Crystal  Space group  Case  Method  Average volume per atom [A^3/atom]  measured
LiNbO3-type ZnTiO$_{3}$  -  -  r2SCAN+D3(BJ)-ATM  10  -
HgGa$_{4}$Sb$_{4}$Te  R3m  -1% uniaxial strain along [11-20]  HSE06  30  -
Zn$_{2}$SiO$_{4}$-V  Imma  -  rigid-ion Morse (force field)  10  volume = 9.90 Å³/atom (diffraction)
IrRu$_{3}$  Pmmm  -  PET-OMAD-S (machine-learned potential)  14  -
Mg$_{2}$Ge$_{3}$S$_{3}$Se$_{2}$  R-3m  -  optB88-vdW  21  -
CaCd$_{2}$Zn$_{2}$Te$_{5}$  R3m  +1.5% uniaxial strain along [0001]  r2SCAN+rVV10  34  -
IrRhCu2  P4mm  -  revTPSS  13  -
Mg$_{5}$ZnO$_{6}$  P-6m2  at 8 GPa  r²SCAN  10  -